According to PBE, Sn3N4 (I-43d) has a Hill shear modulus of 43.66 GPa, an aggregate Young's modulus Y (VRH) of 111.2 GPa, a c11 of 107.8 GPa, a c12 of 68.53 GPa and a c44 of 73.94 GPa. In experiments on Sn3N4 (γ, spinel, Fd-3m), the shear modulus is 64 GPa (nanoindentation).
According to GW (G0W0@PBE), Ba2SrO3 (P-3m1) (at 1 GPa) has a calculated energy gap of 3.76 eV.
According to PBE, Ca2YInTe5 (P21) has a D_calc of 5.175 g/cm^3, an average nearest-neighbor distance of 2.984 Å, a lattice constant a of 4.378 Å, a cell parameter along the b axis of 13.82 Å, a lattice constant c of 10.02 Å and a β (conventional cell) of 102.5 °.
According to PBE, Tl5AgSe3 (P-62m) (remark: doubtful) has a lattice constant c of 4.365 Å.
At the LDA level, TaVO4 (Cmmm) (+1.6% biaxial strain in the (001) plane) (remark: doubtful: it includes the strain energy of another functional's geometry) shows an energy relative to the unstrained structure of 23.21 meV per atom.
According to r²SCAN, Ba5CoCr4O14 (P-3m1) has a net magnetization of 0.38 μB/atom.
At the PW91 level, Ba2Au3Sb3O8 (R32) (at 2.5 GPa) shows a calculated energy gap of 0.00 eV.
According to MACE-MPA-0 (machine-learned potential), ZrWN2 (P-3m1) has a Hill shear modulus of 107.9 GPa, an aggregate Young's modulus Y (VRH) of 287.8 GPa, a c11 of 396.1 GPa, a c12 of 190.9 GPa, a c13 of 236.7 GPa and a c33 of 500.6 GPa.
At the PET-OMat-S (machine-learned potential) level, LiHgB2C2 (P-3m1) shows a volume per atom of 10.6 Å3/atom.
At the r²SCAN level, K2Au2GeSe4 (Fddd) shows a minimum optical phonon frequency ω_min at the Γ point (imaginary modes negative) of 22.30 cm-1, a mean electronic dielectric constant ε_∞ of 5.644 and an orientationally averaged refractive index in the long-wavelength limit of 2.376.
According to PBEsol+D3(BJ)+SOC, ZnSiSb2 (P3m1) has a DOS near E_F (about ±0.2 eV) of 0.295 states/eV per atom and a mean magnitude of the group velocity on the Fermi surface of 4.269 10⁵ m/s.
At the SevenNet-0 (machine-learned potential) level, WMoN2 (Pmm2) (+2% biaxial strain in the (010) plane) shows a volume per atom of 10.7 Å3/atom.
At the PBE level, Fe2NiB3 (Cmcm) (-4.5% biaxial strain in the (001) plane) shows a volume per atom of 7.6 Å3/atom.
At the PBEsol level, In2GaSb3 (Imm2) (+2.4% uniaxial strain along [100]) shows a σ_uniaxial (tensile > 0) of 1.335 GPa.
According to PBE, Sn2SSe (Pmm2) has a ΔE_f of -0.41 eV per atom.
According to PET-OMAD-S (machine-learned potential), Ti7TaSiC3 (Cm) (+3% shear strain between [001] and [010]) has an energy relative to the unstrained structure of 0.240 meV per atom and a τ of 0.256 GPa.
According to PBE+D3(BJ), Mo2ReS6 (P3m1) (at 2 GPa) has a lattice constant a of 3.132 Å, a lattice constant c of 17.50 Å, a D_calc of 6.373 g/cm^3, an average nearest-neighbor distance of 2.392 Å, a shortest Re nearest-neighbour distance of 2.384 Å and a distance from Re to its farthest first-shell neighbor of 2.401 Å.
According to HSE06@PBE, Ag2PbP2O7 (P-1) has a calculated energy gap of 3.73 eV.
At the MACE-MPA-0+D3(BJ) (machine-learned potential) level, Ba2YTaO6 (P4/mmm) shows a c44 of 69.27 GPa, a VRH Poisson's ratio of 0.254, a longitudinal acoustic velocity (polycrystalline average) of 5.943 km/s, an isotropic aggregate V_S of 3.412 km/s and a Debye temperature from elastic constants of 453.9 K.
According to GW (G0W0@PBE), In2SeS (P-6m2) (remark: doubtful: differences from other cells or methods may come from unequal k-meshes, smearings or other settings) has a calculated minimum direct energy gap of 1.083 eV.
According to PBE+D3(BJ), ScAlSe2Te (R3m) has a volume per atom of 24.1 Å3/atom.
According to HSE06@PBE, GaAlO3 (Cm) has a calculated minimum direct energy gap of 5.131 eV. When GaAlO3 (alloy, R-3c) is measured, the band gap is 6.45 eV (film, XPS energy-loss onset).
At the RPBE level, Ti2Mo2VN5 (I4mm) (remark: doubtful: it includes the strain energy of another functional's geometry) shows a ΔE_f of -0.75 eV per atom.
At the SevenNet-l3i5 (machine-learned potential) level, Ge3Sn3N8 (R-3m) (remark: without LO-TO splitting) shows a highest phonon wavenumber at q = 0 (without LO–TO splitting) of 663 cm-1.